Computed values

LDA run on 4H-SiC, P63mc starting geometry finished: volume = 10.2 Å³/atom; vs experiment: SiC (R3m): volume 10.36 Å³/atom (diffraction)
GGA-PBEsol run on Sn3Si5 (P-43m) finished: lowest optical phonon at the zone centre (negative if imaginary) = 64.83 cm⁻¹
PET-OMat-S (machine-learned potential) run on Sc6InN7 (R-3m) finished: elastic constant C44 = 114.8 GPa, Poisson's ratio (Hill average) = 0.221, longitudinal speed of sound in a polycrystal = 8.669 km/s, transverse speed of sound in a polycrystal = 5.189 km/s, elastic Debye temperature = 752.1 K
GGA-PBEsol run on Co2NiCu2 (Immm) finished: net magnetic moment = 0.68 μB/atom
MACE-MPA-0 (machine-learned potential) run on Co3NiSi8 (Cmmm), +2% axial strain along [010] at fixed cross-section finished: energy relative to the unstrained cell = 3.771 meV/atom, uniaxial stress, positive in tension = 4.504 GPa
GGA-PBE run on CoCu3Al3 (Imm2), (100) biaxial strain, ε = +1.5% finished: theoretical band gap = 0.00 eV
GGA-PBEsol run on SrIn2P2 (P63/mmc), -3% uniaxial strain along [0001] finished: volume = 25.3 Å³/atom; vs experiment: unstrained SrIn2P2 (P63/mmc): volume 25.86 Å³/atom (90 K, diffraction)
PET-OMat-S (machine-learned potential) run on A15 V3As (Pm-3n), (110) biaxial strain, ε = +0.5% (remark: without LO-TO splitting) finished: highest zone-center phonon frequency = 268 cm-1